1. Zr2SSe3 (P-1): rVV10 cell volume per atom 26.1 A^3/atom
2. yttrium indium oxide YInO3 (Pnma, orthorhombic), (001) biaxial strain, ε = +1.5%: r2SCAN cell volume per atom 13.1 A^3/atom; vs measured: unstrained YInO3 (P63cm): volume = 13.86 Å³/atom (diffraction)
3. mercury scandium selenide HgSc2Se4 (P-42m, tetragonal): PET-OMat-S (machine-learned potential) cell volume per atom 30.6 A^3/atom
4. Mg3GeO (Pm-3m, cubic): HSE06 cell volume per atom 14.8 A^3/atom
5. KNaTeBrCl5 (P1, triclinic): r2SCAN cell volume per atom 32.1 A^3/atom
6. Pt-Al compound Pt3Al (I4/mcm, tetragonal): HISS cell volume per atom 14.5 A^3/atom
7. Mg2TeH2 (I4/mmm, tetragonal): PBEsol cell volume per atom 14.4 A^3/atom
8. sodium thorium phosphide Na2ThP2 (P-3m1, trigonal), uniaxial strain ε = +3% along [0001]: PBEsol cell volume per atom 24.5 A^3/atom
9. Zr3IrAu2Zn3 (P-62m): LDA cell volume per atom 16.7 A^3/atom
10. yttrium zinc gallium germanide Y3ZnGa3Ge2 (P-62m, hexagonal): r2SCAN cell volume per atom 20.0 A^3/atom
11. hafnium zirconium carbide Hf3ZrC4 (I4/mmm, tetragonal): PBEsol cell volume per atom 12.3 A^3/atom
12. Hf-Zr-Al compound Hf3Zr5Al4 (Cm, monoclinic): BEEF-vdW cell volume per atom 20.9 A^3/atom
13. K2TeBr6 (I4/m): PBEsol cell volume per atom 33.0 A^3/atom; vs measured: K2TeBr6 (Fm-3m): volume = 34.47 Å³/atom (diffraction)
14. ZrRhAs (F-43m): PET-MAD-S 1.6 (machine-learned potential) cell volume per atom 18.8 A^3/atom
15. Zn2Sn2P3Sb (C2): r²SCAN0+SOC cell volume per atom 24.4 A^3/atom
16. elpasolite K2LiAlH6, at p = 1.5 GPa: r2SCAN cell volume per atom 11.3 A^3/atom
17. S (C2/m): r²SCAN+D4 cell volume per atom 24.0 A^3/atom; vs measured: S (Fddd): volume = 25.76 Å³/atom (298 K, diffraction)
18. InAlP2 (I-42d), +1.5% biaxial strain in the (001) plane: MS-PBEl cell volume per atom 23.6 A^3/atom
19. Na2Mg2SbBi (P4mm): HSE06 cell volume per atom 28.1 A^3/atom
20. In2AlAs3 (Cmc21): PET-OMAD-S (machine-learned potential) cell volume per atom 26.3 A^3/atom
21. thallium scandium telluride TlScTe2 (R3m, rhombohedral): r2SCAN cell volume per atom 32.1 A^3/atom
22. Nb-Ru-Al compound NbRu2Al (Fm-3m, cubic), uniaxial strain ε = +0.5% along [111]: PBEsol cell volume per atom 14.4 A^3/atom; vs measured: unstrained NbRu2Al (Fm-3m): volume = 14.43 Å³/atom (diffraction)
23. Y-Zn-Al compound Y3ZnAl2 (P4/mmm, tetragonal): PET-MAD-S 1.6 (machine-learned potential) cell volume per atom 23.2 A^3/atom
24. In4AlP4As (Imm2), -1.5% biaxial strain in the (010) plane: r²SCAN+D3(BJ) cell volume per atom 24.3 A^3/atom